Calculations on the (010) surface of InGa2AsSb2 in Imm2 (12.9 Å film) with PET-OMat-S+D3(BJ) (machine-learned potential) yield an E_surf of 0.6 J/m².
With r2SCAN, we obtain for AlRhRuTi (110) in F-43m (slab thickness = 10.6 Å) an average nearest-neighbor distance of 2.560 Å, a film thickness (nucleus to nucleus) of 8.732 Å and a closest atom–atom distance of 2.485 Å.
With HSEsol, we obtain for V4N2PAs (11-20) in P-6m2 (slab thickness = 6.0 Å) a DOS near E_F (about ±0.2 eV) of 0.416 states/eV per atom.
With LDA, we obtain for MoTa2 (110) in I4/mmm (slab thickness = 11.3 Å) (remark: doubtful: it includes the strain energy of another functional's geometry) an E_surf of 3.1 J/m².
Calculations on Se substituting for S in Ag2HgGeSTe3 in Cm (1 in 4) with evGW0@r²SCAN yield a calculated widest band gap in the vicinity of the Fermi level of 0.534 eV and a calculated energy of the lowest unoccupied state relative to the highest occupied state of 0.534 eV.
With PBEsol, we obtain for a neutral In vacancy defect (4-fold site) in SnIn4O8 in C2/m (26-atom supercell, referenced to the pure elements) a formation energy of 8.9 eV.
Calculations on CuPt3Ca2 in R-3m with HSE06 yield a DOS near E_F (about ±0.4 eV) of 0.390 states/eV per atom.
With r2SCAN, we obtain for AlInS2 in C2 a reciprocal of the direction-averaged inverse hole effective mass of 1.399 m_e.
Calculations on a neutral Cu vacancy defect (next to 8 Al and 2 Ru) in Al8Cu2IrRu in C222 (36-atom supercell, referenced to the pure elements) with MACE-MPA-0 (machine-learned potential) yield a formation energy of 1.1 eV.
Calculations on a substitutional Au impurity at the Zn site in Zn6TaTi2 in P6/mmm (sublattice concentration 1/18) with HSE06 yield a substitution energy of -0.3 eV.
Calculations on W8Ta3Zr in P3m1 with EAM (force field) yield a bulk modulus K of 231 GPa.
With BLYP, we obtain for V4C3 (10-11) in R-3m (slab thickness = 12.5 Å) (remark: doubtful: it includes the strain energy of another functional's geometry) an E_surf of 2.9 J/m².
When undoped SiSe2 (phase not stated) is measured, the band gap is 2.4 eV. With HSE06+D3(BJ), we obtain for a substitutional Bi impurity at the Si site (site 1 of 2) in SiSe2 in P2_1/c (sublattice concentration 1/8) a calculated widest band gap in the vicinity of the Fermi level of 0.965 eV and a calculated energy of the lowest unoccupied state relative to the highest occupied state of 0.000 eV.
Calculations on Zr3HfC2 in P-3m1 with r2SCAN yield a DOS near E_F (about ±0.4 eV) of 0.707 states/eV per atom.
Calculations on Al2Mg3Co6Si in Immm with SevenNet-l3i5 (machine-learned potential) yield a bulk modulus K of 150 GPa.
With r2SCAN, we obtain for a substitutional Ge impurity at the Ru site in Al6Ru in Cmcm (sublattice concentration 1/4) an a of 7.608 Å, a b-axis length of 6.622 Å, a length of lattice vector c of 8.844 Å, a ⟨d_NN⟩ (dopant site, 10-fold coordination) of 2.738 Å and a relative variation of the volume per atom of 2.536 %.
Calculations on a neutral Ar interstitial defect in Cu2SiSe3 in Imm2 (periodic cell with 30 atoms) with r²SCAN+SOC yield a DOS near E_F (about ±0.4 eV) of 0.106 states/eV per atom.
With vdW-DF-C09, we obtain for Nb4BaO6 in P4/mmm a DOS near E_F (about ±0.4 eV) of 0.274 states/eV per atom.
Calculations on a substitutional Co impurity at the Ni site in NiYbSb in F-43m (sublattice concentration 1/8) with PET-OMat-S (machine-learned potential) yield a substitution energy of 0.6 eV.
Calculations on a neutral F interstitial in CrMn3S6 in R-3 (30-atom cell, from the pure elements) with OFR2 (remark: doubtful: it includes the strain energy of another functional's geometry) yield a formation energy of 0.0 eV.
Calculations on a neutral S vacancy defect (site 2 of 3) in BaSbGaS4 in P2_1/m (periodic cell with 28 atoms) with HSE06 yield a calculated widest band gap in the vicinity of the Fermi level of 2.279 eV and a calculated energy of the lowest unoccupied state relative to the highest occupied state of 2.279 eV.
With SOGGA, we obtain for a substitutional Cu impurity at the W site in wolframite-type WZnO4 (sublattice concentration 1/4) a total magnetic moment per cell of 1.07 Bohr magnetons and a highest spin moment of any atom of 0.390 Bohr magnetons.
With PBEsol, we obtain for a substitutional Hf impurity at the Gd site in A-type Gd2O3 (sublattice concentration 1/12) a total magnetic moment per cell of 76 Bohr magnetons and a highest spin moment of any atom of 6.793 Bohr magnetons.
With PBEsol, we obtain for a substitutional La impurity at the Y site in Ga2Zn2Y in I4/mmm (20% La doping) (remark: doubtful: differences from other cells or methods may come from unequal k-meshes, smearings or other settings) a DOS near E_F (about ±0.4 eV) of 0.275 states/eV per atom.
In experiments on PbHf2C (P63/mmc), a = 3.358 Å (powder). With r2SCAN, we obtain for PbHf2C MAX phase an a of 3.372 Å and a length of lattice vector c of 14.55 Å.
With rMS-RPBEl, we obtain for Al2GaB2As5 (11-20) in R3m (slab thickness = 3.8 Å) an electron affinity (EA) of 4.0 eV.
With PBEsol, we obtain for Al substituting for Sc in delafossite ScCuO2 in R-3m (1 in 7) a substitution energy of 1.7 eV.
Calculations on a neutral Se-on-S antisite in ZnIn2SSe3 in P1 (35-atom cell, from the pure elements) with PET-OMat-S (machine-learned potential) yield a formation energy of 0.1 eV.
Calculations on Hf3ZrCo2 in Pmc21 with HISS yield a DOS near E_F (about ±0.4 eV) of 0.491 states/eV per atom.
With r2SCAN, we obtain for a neutral Se-on-As antisite in Sc8As3Te3Se in R-3m (30-atom cell) a DOS near E_F (about ±0.4 eV) of 0.542 states/eV per atom.
Calculations on a neutral Ga vacancy defect (12-fold site) in Ga5CoEr in P4/mmm (periodic cell with 28 atoms) with r2SCAN yield a DOS near E_F (about ±0.4 eV) of 0.684 states/eV per atom, a spin polarisation in the vicinity of the Fermi level of -49.53 %, a total magnetic moment per cell of 11.84 Bohr magnetons and a highest spin moment of any atom of 2.836 Bohr magnetons.
Calculations on BiAs7Se12 in Pm with r2SCAN yield an electron band mass of 0.30 m_e.